Calculated properties

Crystal  Space group  Case  experiment  Method  Remark  Result
YLuAl2O6  P-3m1  -1% biaxial strain in the (10-10) plane  -  r²SCAN  -  CBM effective mass 0.40 m_0
TaBi2SbO10  P4mm  at 4.5 GPa  -  GGA-PBEsol  -  DOS within ~0.4 eV of E_F 0.187 states/eV per atom
Zr4SSeTe6  P3m1  on the lattice of Mo4SSeTe6  -  rev-vdW-DF2  -  mean nearest-neighbour distance 2.778 Å; average Zr-site bond length (6 nearest neighbors) 2.809 Å
Sc2Ge2Te5  P-3m1  P-3m1 order with 0% unlike pairs  -  rev-vdW-DF2  -  mass density 5.847 g/cc; mean nearest-neighbour distance 2.869 Å; lattice constant a 4.096 Å; lattice constant c 34.13 Å
Al8Se5S3  Pm  -  -  PBE+D3(BJ)  -  cell volume per atom 23 A^3/atom
W2SSe3  P-6m2  P-6m2 order with 15% unlike pairs  -  vdW-DF-C09  doubtful: it includes the strain energy of another functional's geometry  ΔE_f -0.7 eV/atom
PbZrO3  Pm-3m  at 5 GPa  -  r²SCAN  -  lowest Γ-point phonon frequency excluding acoustic modes (imaginary reported as negative) -136.9 cm⁻¹
wurtzite MgO  P63mc  +0.8% uniaxial strain along [0001]  unstrained MgO (periclase, Fm-3m): density = 3.56 g/cm³  GGA-PBEsol  -  lattice constant a 3.294 Å; lattice constant c 5.062 Å; mass density 2.814 g/cc; mean nearest-neighbour distance 1.976 Å; smallest first-neighbour distance of magnesium 1.976 Å; longest Mg bond length in the first coordination shell 1.994 Å
CsCu2Cl3  Cmcm  -  CsCu2Cl3 (Cmcm): optical gap = 4.33 eV (film, 90 K, optical absorption)  revTPSS  -  calculated E_g (direct) 2.111 eV
NbBGe2  R3m  -  -  WC  doubtful: it includes the strain energy of another functional's geometry  ΔE_f 0.1 eV/atom
TaNb7N8  P2/m  -  -  LAK  -  DOS within ~0.4 eV of E_F 0.409 states/eV per atom
CuPt-ordered InGaAs2  -  -  Ga0.5In0.5As (alloy, F-43m): band gap = 0.72 eV (polycrystal, 300 K, direct, n = 5e16 to 2.5e18 cm-3, photoconductivity)  PBE0  doubtful: the run may have ended in a false, metastable or unconverged electronic or spin state  calculated bandgap 1.1 eV
cubic SrTiO3  -  -1% biaxial strain in the (001) plane  unstrained SrTiO3 (cubic perovskite, Pm-3m): smallest direct gap = 3.75 eV (Γ-Γ)  HSE  -  calculated E_g (direct) 3.689 eV
Al3B5N8  Pmm2  at 2 GPa  -  vdW-DF-cx  -  cell volume per atom 9 A^3/atom
Pb2Si6C7Ge  P3m1  -  -  GFN1-xTB (tight binding)  -  DOS within ~0.4 eV of E_F 0.252 states/eV per atom
monoclinic Cu2GeS3  Cc  -  density = 4.36 g/cm³, a = 6.439, b = 11.316, c = 6.416 Å (powder XRD, on the paper's own axes)  GGA-PBEsol  -  mass density 4.526 g/cc; mean nearest-neighbour distance 2.247 Å; lattice constant a 6.403 Å; length of lattice vector b 11.16 Å; lattice constant c 6.435 Å; angle β between the conventional lattice vectors a and c 109.2 degrees
C  Fd-3m  -3% uniaxial strain along [001]  unstrained C (Fd-3m): volume = 5.67 Å³/atom (323 K, diffraction)  vdW-DF-cx  -  cell volume per atom 6 A^3/atom
YAlO3  Pm-3m  on the lattice of LaAlO3  -  HSE  -  calculated bandgap 4.2 eV
Bi2Te2Se  -  2D slab, +1.6% biaxial strain in its plane  -  r2SCAN+D3(BJ)  -  CBM effective mass 0.11 m_0
Sr2HfZrO6  Fm-3m  -  -  revPBE  -  ΔE_f -3.2 eV/atom
CdHgI4  P-4m2  -  -  LDA  -  bulk modulus B_0 17 GPa
Fe2Pt2PdNi3  Pmm2  -  -  PET-OMat-S (machine-learned potential)  -  ΔE_f -0.1 eV/atom
Sn2Ge2SeSTe2  Pm  +1.5% biaxial strain in the (001) plane  -  r2SCAN+rVV10  -  average in-plane stress (tensile positive) 0.611 GPa
Cd5ZnS3Se3  P3m1  -  -  r²SCAN  -  ΔE_f -0.8 eV/atom